Compound  Symmetry  Method  Rigidity modulus μ of the isotropic aggregate [GPa]  Young's modulus of a randomly oriented polycrystal [GPa]  Isotropic Poisson ratio ν  Elastic stiffness coefficient c11 [GPa]  Elastic stiffness coefficient c12 [GPa]  Elastic stiffness coefficient c13 [GPa]  lab value
A15 V3Ge  Pm-3n  r2SCAN  65.6  177  0.350  294  149  149  C11 286.6 GPa (A15, single crystal, 77 K), C12 104.2 GPa (single crystal, 300 K, ultrasonic pulse technique)
Nb  Im-3m  BEEF-vdW  29.0  82.4  0.419  238  135  135  shear modulus 37.5 GPa (bcc, polycrystal, 298 K, commercial purity), Young's modulus 103 GPa (bcc, 298 K), Poisson's ratio 0.397 (bcc, 298 K), C11 247 GPa (bcc), C12 129 GPa (bcc)
hexagonal La2O3  -  AM05  41.1  111  0.345  209  126  82.5  -
filled skutterudite LaFe4Sb12  -  BEEF-vdW  55.0  133  0.214  178  28.1  28.1  shear modulus 57 GPa (skutterudite, 298 K, 99% dense), Young's modulus 141 GPa (skutterudite, 298 K, 99% dense), Poisson's ratio 0.23 (skutterudite, 298 K, 99% dense)